formula  symmetry  system  experiment  theory  remark  ω_max(Γ) [cm-1]
Cu2SiS3  Cmc21  -  -  DFT (PBEsol)  without LO-TO splitting  542
Ge2Sn3S4Se6  P3m1  -  -  PET-OMat-S+D3(BJ) (machine-learned potential)  without LO-TO splitting  338
CaMgGa3  I-4m2  -  -  DFT (PBEsol)  without LO-TO splitting  263
NbOClBr2  C2  -  -  SevenNet-l3i5+D3(BJ) (machine-learned potential)  without LO-TO splitting  668
Lu2CoNi3  R-3m  -  -  HSE06 hybrid DFT  without LO-TO splitting  272
Ba2AlTaO6  Fm-3m  under uniaxial strain of +0.5% in the [001] direction  -  r2SCAN meta-GGA  without LO-TO splitting  783
SrZn2P2  I4/mmm  -  SrZn2P2 (P-3m1): highest zone-centre phonon 313 cm⁻¹ (film, Raman)  HSE06 hybrid DFT  without LO-TO splitting  306
MgZrRuAg  P4mm  -  -  PET-OMat-S (machine-learned potential)  without LO-TO splitting  263
Nb4SiC2P  P-6m2  -  -  DFT (PBEsol)  without LO-TO splitting  622
Ag2HgGeTe4  I-42m  -  -  PET-OMat-S+D3(BJ) (machine-learned potential)  without LO-TO splitting  215
Ni2CuAl3  Cmmm  under 10 GPa pressure  -  r2SCAN meta-GGA  without LO-TO splitting  385
MoAlB4  P6/mmm  -  -  HSE06 hybrid DFT  without LO-TO splitting  889
Mg2HfO4  C2/m  -  -  r2SCAN meta-GGA  without LO-TO splitting  735
LaCuGa2  R-3m  -  -  PET-OMAD-S (machine-learned potential)  without LO-TO splitting  208
CsMgI3  P63/mmc  -  -  HSE06 hybrid DFT  without LO-TO splitting  265
full-Heusler Co2MnGa  -  (111) biaxial strain, ε = -2%  Co2MnGa (Fm-3m): highest zone-centre phonon 260 cm⁻¹ (film, room-temperature infrared reflectance and transmittance)  r2SCAN meta-GGA  without LO-TO splitting  301